First-principles data

crystal & symmetry & system & method & remark & result & expt. \\
\hline
Co$_{2}$HfNiSi$_{5}$ & P3m1 & Sn-on-Si substitution (Sn$_\text{Si}$) (site 5 of 5), site fraction 1/20 & PBEsol & - & substitution energy 1.07 eV & - \\
N$_{5}$NbY$_{4}$ & I4 & (110)-oriented surface, thickness t = 5.3 Å & r²SCAN+SOC & - & work function 2.50 eV & - \\
As$_{2}$STe$_{2}$ & P$\bar{1}$ & free-standing 2D crystal, 1-layer slab & r²SCAN+D3(BJ) & - & cleavage energy 0.32 J/m² & - \\
Ga$_{3}$In$_{2}$PSb$_{4}$ & R3m & (11$\bar{2}$0)-oriented surface, thickness t = 8.7 Å & HSE12s+SOC & - & electron affinity 3.77 eV & - \\
Ca$_{2}$LaMg$_{9}$ & C2/m & Zn-on-Mg substitution (Zn$_\text{Mg}$) (site 3 of 3), site fraction 1/27 & PBEsol & - & substitution energy -0.16 eV & - \\
Al$_{5}$Mn & P2$_{1}$/m & Sn-on-Al substitution (Sn$_\text{Al}$) (site 4 of 4), site fraction 1/30 & PBEsol & - & density of states within about 0.4 eV of the Fermi level 0.517 states/eV per atom & - \\
HfNbPd & P4/nmm & (100)-oriented surface, thickness t = 8.5 Å & LDA & - & density of states within about 0.2 eV of the Fermi level 0.859 states/eV per atom & - \\
Mo2V2S3Se5 & Pm & - & HSE06+D3(BJ) & - & density of states within about 0.4 eV of the Fermi level 0.347 states/eV per atom & - \\
BaClO$_{2}$Sb & Cmcm & (100)-oriented surface, thickness t = 11.6 Å & HSE06 & - & ionization potential 5.61 eV & - \\
CoFe$_{2}$ & Fmmm & (001)-oriented surface, thickness t = 11.9 Å & PBEsol & - & net moment 2.30 μB per atom & - \\
GaAl6P4As3 & Imm2 & Si substituting for P (site 2 of 2), 1 in 8 & HSE06 & doubtful & net spin moment of the cell 0.500 μB; largest spin moment on one atom 0.072 μB & - \\
HfAsP & P4/nmm & - & r²SCAN+SOC & - & density of states within about 0.4 eV of the Fermi level 0.307 states/eV per atom & - \\
LiPdScSn & F$\bar{4}$3m & - & HSE06 & - & calculated widest gap near the Fermi level 0.599 eV; calculated gap between filled and empty levels 0.599 eV & - \\
S$_{6}$Se$_{2}$TaW$_{3}$ & Pmm2 & Br-on-Se substitution (Br$_\text{Se}$), site fraction 1/4 & r²SCAN+rVV10 & - & density of states within about 0.4 eV of the Fermi level 0.154 states/eV per atom & - \\
Co$_{3}$FeMg$_{2}$ & R$\bar{3}$m & neutral vacancy on the Fe sublattice (V$_\text{Fe}$), 24-atom cell, μ$_{i}$ = μ$_{i}$(pure element) & r²SCAN+rVV10 & - & defect formation energy 1.48 eV & - \\
half-Heusler MnPtSn & F$\bar{4}$3m & - & r2SCAN & - & elastic constant C44 36.12 GPa; largest spin moment on one atom 4.187 μB; Poisson's ratio (Hill average) 0.374; longitudinal speed of sound in a polycrystal 3.922 km/s; transverse speed of sound in a polycrystal 1.761 km/s; elastic Debye temperature 218.1 K & ordered moment = 3.52 μB (cubic half-Heusler, for Mn, 2 K, powder neutron diffraction) \\
BaO$_{12}$Sc$_{2}$Se$_{4}$ & P$\bar{1}$ & Fe-on-Se substitution (Fe$_\text{Se}$) (site 2 of 2), site fraction 1/8 & PBEsol & - & net spin moment of the cell 4 μB; largest spin moment on one atom 2.676 μB & - \\
Co$_{2}$Ga$_{3}$RhZr$_{3}$ & P$\bar{6}$2m & - & PET-OMat-S (machine-learned potential) & - & lowest optical phonon at the zone centre (negative if imaginary) 109.5 cm⁻¹ & - \\
FeMnNiPt & Imm2 & Cu-on-Ni substitution (Cu$_\text{Ni}$), site fraction 1/8 & PBEsol & - & density of states within about 0.4 eV of the Fermi level 1.275 states/eV per atom; spin polarisation near the Fermi level -0.79 %; net spin moment of the cell 0.466 μB; largest spin moment on one atom 2.786 μB & - \\
FrKI2 & R-3m & (10-10) surface, 9.0 Å film & HISS+SOC & - & calculated smallest direct gap 3.503 eV & - \\
CoMnS$_{2}$ & P$\bar{4}$m2 & free-standing 2D crystal, layer count 3 & rev-vdW-DF2 & - & cleavage energy 0.40 J/m² & - \\
GaAl2AsSb2 & Cm & - & N12 & - & bulk modulus 59 GPa & - \\
Sr2ScBiO6 & P21/c & - & r²SCAN+D3(BJ)-ATM & doubtful & hole mass (harmonic mean over directions) 2.752 m_e & - \\
Ba2FeBiO6 & Fm-3m & (110) surface, 5.8 Å film & PBEsol & not the ground state & surface energy 0.59 J/m² & - \\